[rev-vdW-DF2] V5Ni (Cmmm), at 6 GPa: density of states within about 0.2 eV of the Fermi level = 1.206 states/eV per atom
[LDA] Heusler MnFe₂Si: volume = 10.3 Å³ per atom; vs measured: volume 10.92 Å³/atom (diffraction)
[HSE06+D3(BJ)] Ga2Se2S (Cm): computed smallest direct gap = 1.976 eV
[HSE06] ZnCN₂ (zinc cyanamide) (I4̄2d), -0.5% uniaxial strain along [110]: computed band gap = 4.86 eV; vs measured: unstrained ZnCN2 (I-42d): band gap 4.32 eV (indirect gap)
[r2SCAN] TaPtIn (F4̄3m): hole mass (harmonic mean over directions) = 0.274 m_e
[HSE06] CsNaH₂I₄ (I422): computed band gap = 3.89 eV
[r2SCAN+D3(BJ)] BaZrSe₃ (barium zirconium selenide) (Cmmm): formation energy = -1.88 eV per atom
[EAM (force field)] Pt8NiPd (P4/m), -0.8% biaxial strain in the (001) plane: lowest optical phonon at the zone centre (negative if imaginary) = 82.10 cm⁻¹
[N12] Sr₂Rh (Fm3̄m): density of states within about 0.2 eV of the Fermi level = 0.948 states/eV per atom, mean Fermi velocity = 3.344 10⁵ m/s
[r2SCAN+D3(BJ)] wolframite-type magnesium tungstate, +3.38% shear strain between [100] and [010] (remark: without LO-TO splitting): highest zone-center phonon = 928 cm⁻¹; vs measured: unstrained MgWO4 (wolframite, P2/c): highest zone-centre phonon 916.8 cm⁻¹ (single crystal, Raman scattering)
[r2SCAN] In₆P₃SbAs₂ (Cm) (remark: without LO-TO splitting): highest zone-center phonon = 318 cm⁻¹
[r2SCAN] Sc₂AsTe (P6₃/mmc), -3% biaxial strain in the (0001) plane, other dimensions held: density of states within about 0.2 eV of the Fermi level = 0.489 states/eV per atom, energy relative to the unstrained cell = 24.83 meV/atom, mean in-plane stress, positive in tension = -6.206 GPa
[r2SCAN] Pt₃Zn (Fmmm): lattice constant a = 5.562 Å, lattice constant b = 5.573 Å, lattice constant c = 7.678 Å, density = 18.16 g/cm³, mean distance to the nearest neighbour = 2.749 Å, mean distance from Zn to its 12 nearest neighbours = 2.761 Å
[PBEsol] Mg3Au2Cu (Cmmm): density of states within about 0.2 eV of the Fermi level = 0.280 states/eV per atom
[HSE06] Zn₂Cd₂SeS₂Te (Cm): computed band gap = 1.46 eV
[r2SCAN] HgWO₄ (mercury tungstate) (C2/c): volume = 13.7 Å³ per atom; vs measured: volume 13.47 Å³/atom (295 K, diffraction)
[r2SCAN] BaPd₂Sn₂ (C2/m), +1.6% uniaxial strain along [100] (remark: without LO-TO splitting): highest zone-center phonon = 180 cm⁻¹
[HLE17] MnCo₂Pd (P4mm): magnetic moment = 1.92 μB per atom
[r2SCAN+rVV10] Ir₂NiPt₂ (R3̄m): magnetic moment = 0.25 μB per atom
[PBEsol] In₂Ga₃P₂Bi₃ (R3m): density of states within about 0.2 eV of the Fermi level = 0.113 states/eV per atom, shear modulus (Hill average) = 20.31 GPa, Young's modulus (Hill average) = 53.37 GPa, elastic constant C11 = 75.90 GPa, elastic constant C12 = 35.64 GPa, elastic constant C13 = 29.38 GPa
[WC] W2IrPt (Pmmm): density of states within about 0.2 eV of the Fermi level = 0.576 states/eV per atom, mean Fermi velocity = 4.715 10⁵ m/s
[PET-MAD-S 1.6+D3(BJ) (machine-learned potential)] CsAuS₂ (P4/mbm): volume = 28.7 Å³ per atom
[r2SCAN] Fr₂NbOF₅ (I4mm), -4.5% uniaxial strain along [100]: lattice constant c = 10.07 Å, density = 5.271 g/cm³, mean distance to the nearest neighbour = 2.195 Å, shortest distance from F to its first shell of neighbours = 1.953 Å, longest distance from F to its first shell of neighbours = 2.094 Å, mean transverse strain = 1.777 %
[r2SCAN] Ba₂ZnCu (P4/mmm), on the lattice of Ba2AuCu: mean distance to the nearest neighbour = 3.415 Å, mean distance from the Zn site to its 8 nearest neighbours = 3.461 Å